Calculated properties

- trigonal ordered Sr0.5Ca0.5AgBi (P3m1): r2SCAN+rVV10 average volume of strontium atoms by Bader partitioning 20.3 Å3, average volume of calcium atoms by Bader partitioning 15.0 Å3, average volume of silver atoms by Bader partitioning 25.9 Å3, average volume of bismuth atoms by Bader partitioning 38.9 Å3
- rhombohedral TaHfCN (R3m): r2SCAN meta-GGA modulus of rigidity (G) 186 GPa, elastic modulus (E) 461 GPa, lateral contraction ratio ν 0.24, density ρ 14 g/cc, inverse volume compressibility 298 GPa, universal anisotropy 0.21
- monoclinic ordered CuSe1.5S0.5 (Pm): r2SCAN meta-GGA reflectance (λ = 450 nm) 36 %, reflectance (λ = 550 nm) 25 %, reflectance (λ = 633 nm) 22 %, reflectance (λ = 650 nm) 24 %
- tetragonal Ga6AuSr (P4/mmm): r2SCAN meta-GGA ΔEf -0.39 eV/atom
- Ba3SrU2O9 (C2): r2SCAN+U (remark: One compound that might be among its lowest competing phases, Ba17U11O42 (from the Materials Project, space group P-1, with 70 atoms in its primitive cell), went uncalculated, so the energy above the hull may be too low) E_hull 0.0 meV/atom
- BaAu2BiAs (P21/m): r2SCAN+rVV10 imaginary dielectric function ε2 (interband only) at 0.5 eV 36, imaginary dielectric function ε2 (interband only) at 0.75 eV 22, imaginary dielectric function ε2 (interband only) at 1 eV 14, imaginary dielectric function ε2 (interband only) at 1.25 eV 14, imaginary dielectric function ε2 (interband only) at 1.5 eV 15, imaginary dielectric function ε2 (interband only) at 2 eV 17
- hexagonal ordered Cs0.5Rb2Na0.5Bi (P-6m2): r2SCAN+rVV10 C_abs/V of a small sphere in water (400–700 nm) 15 μm²/μm³, C_abs/V of a small sphere in water (700–1350 nm) 3.9 μm²/μm³
- cubic ZnRhNiTa (F-43m): r2SCAN meta-GGA Drude plasma energy ħΩ_p 0.93 eV, vF,rms 1.64 ×10⁵ m/s, ρ0λ product 109 ×10⁻¹⁶ Ω m²